We ran r²SCAN+rVV10 on monoclinic potassium lanthanum osmium iodide (K2La6OsI12) (#14) and found that its electrons per atom (filled shells, K 3p) is 6.0, its band centre from the valence band top (filled shells, K 3p) is -15.84 eV, its electrons per atom (filled shells, La 5d) is 2.0, its electrons per atom (filled shells, La 4f) is 0.2, its band centre from the valence band top (filled shells, La 4f) is -2.60 eV and its electrons per atom (filled shells, Os 5d) is 6.8.

We ran r2SCAN meta-GGA on orthorhombic terbium gallium oxide (Tb3GaO6) (#36) (remark: 4f levels left out) and found that its energy above hull is 0.0 meV/atom and its density is 7.95 g/cm³.

We ran r²SCAN+rVV10 on Na3CaIn3Cl8 (R-3m) and found that its mean Bader basin volume (Na) is 9.1 Å³, its mean Bader basin volume (Ca) is 12.9 Å³, its mean Bader basin volume (In) is 30.3 Å³ and its mean Bader basin volume (Cl) is 33.8 Å³.

We ran r2SCAN meta-GGA on orthorhombic Nb3Rh3Pd2 intermetallic (#47) and found that its absorption of a small sphere in water (400 to 700 nm) is 9.7 μm²/μm³ and its absorption of a small sphere in water (700 to 1350 nm) is 2.9 μm²/μm³.

When orthorhombic lithium plutonium oxide (Li2PuO4) (#62) is calculated with r2SCAN meta-GGA, the electron density of states mass is 4.9 m_e, the effective density of conduction states at 300 K is 2.7e+20 per cm³, the distance to the next conduction band of its spin is 0.00 eV, the distance to the conduction bottom of the other spin is 0.96 eV, the hole mass is 3.8 m_e and the hole density of states mass is 4.2 m_e.

When La3Pd4Al4 (Immm) is calculated with r2SCAN meta-GGA (remark: metallic, and in good metals electrons carry most of the heat), the bulk over shear modulus is 3.25, the longitudinal sound speed is 4.35 km/s, the transverse sound speed is 2.03 km/s, the mean sound speed is 2.29 km/s, the Debye temperature is 248 K and the minimum lattice thermal conductivity is 0.62 W/(m K).

We ran r2SCAN meta-GGA on SrZn5 (Pnma) and found that its energy of formation is -0.26 eV/atom.

We ran r2SCAN meta-GGA on monoclinic hafnium nickel palladium arsenide (Hf3NiPd3As4) (#6) and found that its electrons per atom (filled shells, As 4s) is 1.5, its band centre from the Fermi level (filled shells, As 4s) is -12.18 eV, its electrons per atom (filled shells, As 4p) is 3.7 and its band centre from the Fermi level (filled shells, As 4p) is -4.30 eV.

When monoclinic Au2SbF8 (#12) is calculated with r²SCAN+rVV10, the reflectance (450 nm) is 22 %, the reflectance (550 nm) is 6 %, the reflectance (633 nm) is 26 % and the reflectance (650 nm) is 29 %.

When tetragonal Ca2Sc2Si2O (#139) is calculated with r2SCAN meta-GGA, the quadrupole coupling size (O) is 0.356 MHz and the highest NQR line (O) is 0.107 MHz.

We ran r2SCAN meta-GGA on tetragonal V5MoCr4 intermetallic (#123) and found that its bulk modulus is 145 GPa.

We ran r2SCAN meta-GGA on Ba3Mg4Sn4 (Immm) and found that its elastic constant (C44) is 28.8 GPa, its elastic constant (C55) is 31.1 GPa and its elastic constant (C66) is 37.4 GPa.

We ran r2SCAN meta-GGA on BaNi6As2 (P4/mmm) and found that its field gradient Vzz (Ba) is -9.19 ×10²¹ V/m², its field gradient's asymmetry (Ba) is 0.00, its quadrupole coupling size (Ba) is 52.4 MHz, its highest NQR line (Ba) is 26.2 MHz, its field gradient Vzz (As) is 2.64 ×10²¹ V/m² and its field gradient's asymmetry (As) is 0.00.

When hexagonal Nb4SbS8 (#194) is calculated with r2SCAN meta-GGA, the mean Bader charge (Nb) is 1.59 e, the mean Bader charge (Sb) is 1.32 e and the mean Bader charge (S) is -0.96 e.

When LaCu2Al (R-3m) is calculated with r2SCAN meta-GGA, the calculated band gap is 0.00 eV.

We ran r²SCAN shifted to the HSE06 gap on monoclinic barium strontium protactinium oxide (Ba3SrPa2O9) (#5) and found that its onset of direct absorption at 1 per μm is 5.53 eV, its calculated onset above band gap is 0.34 eV, its onset of direct absorption at 10 per μm is 6.15 eV, its direct absorption at 589 nm is 0.00 per μm and its efficiency of an ideal solar cell 0.5 μm thick by direct absorption is 0.0 %.

We ran r²SCAN+rVV10 on rhombohedral lead indium uranium sulfide (Pb2InUS6) (#146) and found that its volume is 25.4 Å³/atom.

We ran r²SCAN+rVV10 on Cu2MnAlTe4 (I-42m) and found that its field gradient Vzz (Te) is 13.7 ×10²¹ V/m² and its field gradient's asymmetry (Te) is 0.14.

We ran r2SCAN meta-GGA on orthorhombic strontium cobalt gallium carbide (Sr2Co2GaC) (#71) and found that its nearest neighbours (Co–C) is 1.78 Å, its nearest neighbours (Co–Ga) is 2.43 Å and its nearest neighbours (Sr–C) is 2.74 Å.

When tetragonal cesium rubidium uranium oxide (CsRbUO4) (#107) is calculated with r²SCAN shifted to the HSE06 gap with spin–orbit coupling, the refractive index at long wavelengths is 1.86, the electronic permittivity is 3.47, the refractive index at 589 nm is 1.90, the birefringence at long wavelengths is 0.018, the birefringence at 589 nm is 0.001 and the Abbe number is 27.

We ran r²SCAN+U on tetragonal lanthanum bismuth copper oxide (La3BiCu2O8) (#99) and found that its mean Bader charge (La) is 2.11 e, its mean Bader charge (Bi) is 1.94 e, its mean Bader charge (Cu) is 1.04 e and its mean Bader charge (O) is -1.30 e.

We ran r²SCAN+U+rVV10 on CoRe2O8 (P-3m1) and found that its magnetisation is 0.21 T. In experiments on CoRe2O8 (P-3m1), the saturation moment per atom is 0.1818 μB (powder, 2 K, VSM M-H curve to 9 T).

We ran r²SCAN+rVV10 on monoclinic Y4Bi2AsTe (#10) and found that its mean Bader charge (Y) is 1.72 e, its mean Bader charge (Bi) is -1.72 e, its mean Bader charge (As) is -1.95 e and its mean Bader charge (Te) is -1.50 e.

When triclinic rubidium osmium oxide (RbOs2O8) (#2) is calculated with r²SCAN+rVV10, the energy of formation is -1.23 eV/atom.